DFT results

With DFT (PBE), we obtain for 19H-SiC (P3m1) (+0.5% biaxial strain in the (10-10) plane) an energy relative to the unstrained cell of 0.611 meV/atom and a mean in-plane stress, positive in tension of 2.631 GPa.
Calculations on Ba3Mg2Bi3 (P-4m2) (at a pressure of 6 GPa) with PBE+D3 (remark: doubtful: the average over energy may be far from the value at the Fermi level itself, and can even change the other way) yield a density of states within about 0.2 eV of the Fermi level of 0.384 states/eV per atom.
With PBE+SOC, we obtain for L10 PtZn a computed band gap of 0.0 eV.
Calculations on ScAu2FeO4 (C2/m) (+0.5% biaxial strain in the (001) plane) with DFT (r2SCAN) yield a lattice constant a of 5.510 Å, a lattice constant b of 3.159 Å, a lattice constant c of 12.18 Å, a density of 8.754 g/cm³, a mean distance to the nearest neighbour of 2.055 Å and a shortest distance from Fe to its first shell of neighbours of 2.065 Å.
Calculations on MnSiO3 (R-3) with DFT (PBEsol) (remark: doubtful) yield an electron effective mass of 6.70 m_e.
With MACE-MPA-0 (machine-learned potential), we obtain for SnHgSeTe (Pmm2) (-2% uniaxial strain along [001]) a volume of 31 Å³/atom.
With optB88-vdW, we obtain for WAlN2 (P63/mmc) a computed band gap of 0.0 eV.
Calculations on GeSi3O8 (Cmmm) (+1.5% biaxial strain in the (001) plane) with GLLB-SC yield an electron effective mass of 0.46 m_e.
With r²SCAN+rVV10, we obtain for HfSSe (P21/m) (+1.6% [001] uniaxial strain) an energy relative to the unstrained cell of 2.381 meV/atom and a uniaxial stress, positive in tension of 2.046 GPa.
Calculations on Zn3Ge3P4F4 (Imm2) (at 6 GPa) with DFT (PBE) (remark: doubtful) yield a longest distance from F to its first shell of neighbours of 2.360 Å.
With DFT (PBE), we obtain for Cd2ZnS2Se (Imm2) (-2.4% biaxial strain in the (010) plane, other dimensions held) a mean distance to the nearest neighbour of 2.457 Å, a shortest distance from Se to its first shell of neighbours of 2.456 Å and a longest distance from Se to its first shell of neighbours of 2.616 Å.
Calculations on spinel MgLu2S4 (+3.6% equibiaxial strain in (001), other strain components zero) with DFT (PBEsol) yield a mean in-plane stress, positive in tension of 4.825 GPa.
Calculations on LaTaO4 (P2/c) (-1% [001] uniaxial strain) with DFT (PBEsol) yield a lowest optical phonon at the zone centre (negative if imaginary) of 102.5 cm⁻¹.
Experimentally, unstrained Pd2Si (P-62m) has a volume of 13.94 Å³/atom (diffraction). With DFT (PBEsol), we obtain for Pd2Si (Fm-3m) (+1.5% (001) biaxial strain) a volume of 15 Å³/atom.
Calculations on β-Sn3N4 (P63/m) with PET-OMat-S+D3(BJ) (machine-learned potential) yield a volume of 17 Å³/atom.
Calculations on an isolated sheet of As2Te3 (+2.4% equibiaxial in-plane strain) with PET-OMAD-S (machine-learned potential) yield an energy relative to the unstrained cell of 4.994 meV/atom and a mean in-plane stress, positive in tension of 0.802 N/m.
Experimentally, GeO2 (P42/mnm) has a band gap of 4.68 eV (rutile, 10 K, optical absorption). Calculations on rutile GeO2 (initial structure: rutile) with GLLB-SC yield a computed band gap of 3.4 eV.
With revPBE, we obtain for a sheet of TaSnSe4 (+1.2% biaxial strain in its plane) a density of states within about 0.2 eV of the Fermi level of 0.276 states/eV per atom.
With PET-OMat-S (machine-learned potential), we obtain for B2NP (P3m1) (+3% uniaxial strain along [0001]) a lowest optical phonon at the zone centre (negative if imaginary) of 253.5 cm⁻¹.
Calculations on cubic Ag2O (+1.6% equibiaxial strain in (110), other strain components zero) with MACE-MPA-0+D3(BJ) (machine-learned potential) yield an energy relative to the unstrained cell of 3.815 meV/atom and a mean in-plane stress, positive in tension of 2.046 GPa.
As measured, unstrained PbS (cubic, Fm-3m) has a Poisson's ratio of 0.27 (polycrystal, 293 K). With r²SCAN+rVV10, we obtain for PbS (Fm-3m) (lattice parameters set to PbSe values) a Poisson's ratio (Hill average) of 0.214.
Calculations on ordered Ta0.5Nb0.5O2 (Cmmm) with DFT (PBEsol) yield a density of states within about 0.2 eV of the Fermi level of 0.469 states/eV per atom.
With PBE+D3, we obtain for Ga2B4N5As (P3m1) (at 1.5 GPa) a density of states within about 0.4 eV of the Fermi level of 0.188 states/eV per atom.
Calculations on Bi2ScFeO6 (Cm) with revTPSS (remark: doubtful: it includes the strain energy of another functional's geometry) yield a formation energy of -1.8 eV/atom.